rhombohedral GeSe (space group R3m, No. 160)
functional: GW (G0W0@PBE)
remark: doubtful: the step to a band edge, which was taken from another method's bands, may not hold here
calculated smallest direct gap: 0.242 eV
expt.: GeSe (Pnma): smallest direct gap 1.15 eV (single crystal, room-temperature absorption)

Cs3FBr2 (space group P-6m2, No. 187)
functional: HSE03
calculated smallest direct gap: 5.145 eV

rutile TiO2
functional: GLLB-SC
calculated smallest direct gap: 3.873 eV
expt.: smallest direct gap 3.2 eV (rutile)

MgZnO2 (space group P4/mmm)
functional: vdW-DF-cx
calculated smallest direct gap: 2.754 eV
expt.: MgZnO2 (alloy, P63mc): band gap 4.5 eV (film)

Mg2Zn2S3Se (space group P3m1), +1.6% biaxial strain in the (0001) plane, other dimensions held
functional: HSE06
calculated smallest direct gap: 2.991 eV

TeF4 (space group P2_12_12_1, No. 19), +4.5% shear strain between [001] and [010]
functional: HSE06@PBE
calculated smallest direct gap: 5.225 eV

SnCSi2O8 (space group Pmmm, No. 47)
functional: PBE
calculated smallest direct gap: 0.320 eV

LaScO3 (lanthanum scandium oxide) (space group P3m1, No. 156), at 4.5 GPa
functional: r2SCAN
calculated smallest direct gap: 4.308 eV
expt.: LaScO3 (Pnma) at ambient pressure: band gap 6.0 eV (onset of optical conductivity)

As2O3 (space group P-3m1, No. 164)
functional: PW91
calculated smallest direct gap: 1.544 eV
expt.: As2O3 (monoclinic, P21/c): band gap 4.0 eV

Sr2ZrSnO6 (space group I4/m), +0.8% uniaxial strain along [001]
functional: HSE06@PBE
calculated smallest direct gap: 5.997 eV

SnO, sheet
functional: HSE06
calculated smallest direct gap: 3.629 eV

MoSe2 (molybdenum selenide), two-dimensional crystal
functional: HSE06@PBE
calculated smallest direct gap: 2.091 eV